[SevenNet-0 (machine-learned potential)] B1 ZrN: bulk modulus = 263 GPa; vs observed: bulk modulus = 248 GPa
[DFT-PBE] VPBr, sheet, -1% biaxial strain in its plane (remark: doubtful): work function = 3.9 eV
[DFT-HSE06] BaSrTi₂O₆ (Amm2, no. 38), (001) in-plane biaxial strain of +1%: calculated band gap = 3.5 eV; vs observed: BaSrTi2O6 (alloy, Pm-3m): band gap = 3.46 eV (film, optical absorption edge)
[rev-vdW-DF2] GeSc₂Se₂Te₂ (Imm2, no. 44): mean electron effective mass = 0.43 m_e
[DFT-r2SCAN] TiPb₂TaO₆ (Fm3̄m, no. 225): density of states within about 0.2 eV of the Fermi level = 0.298 states/eV per atom
[GFN1-xTB (tight binding)] hexagonal-diamond Ge, shear strain of +3% between the [11̄00] and [0001] directions: energy relative to the unstrained cell = 1.838 meV/atom, shear stress = 0.806 GPa
[PBE0] Ca₂GeO₄ (P2₁/c, no. 14): calculated band gap = 6.5 eV
[DFT-PBE] MgMnZnN₃ (Cc, no. 9), (100) in-plane biaxial strain of -1.2%: lattice constant a = 9.806 Å, lattice constant b = 5.553 Å, lattice constant c = 5.118 Å, density = 4.448 g/cm³, mean distance to the nearest neighbour = 1.861 Å, shortest distance from Mg to its first shell of neighbours = 2.078 Å
[DFT-r2SCAN] Zn₆SSe₅ (Cm, no. 8): hole mass (harmonic mean over directions) = 0.299 m_e
[DFT (LDA)] SnCdO₂ (P4mm, no. 99): volume = 16 Å³/atom
[LAK] PdCoSi4 (R-3m), at 10 GPa: calculated band gap = 0.0 eV
[DFT (LDA)] Li₂InGaO₄ (C2/m, no. 12) (remark: doubtful: it includes the strain energy of another functional's geometry): formation energy = -2.2 eV/atom